DFT (r2SCAN) gives wurtzite GaN (#186) a cell volume per atom of 11.4 A^3/atom. In the lab, GaN (P63mc) shows a volume of 11.52 Å³/atom (diffraction).

DFT (PBEsol) predicts that BaCaNb$_2$O$_6$ (#123) has a cell volume per atom of 13.1 A^3/atom.

DFT (r2SCAN) predicts that SnC3O8 (C2) has a cell volume per atom of 9.4 A^3/atom.

PET-OMAD-S (machine-learned potential) gives Li$_2$HfMoO$_6$ (#5) (-0.8% biaxial strain in the (010) plane) a cell volume per atom of 11.9 A^3/atom.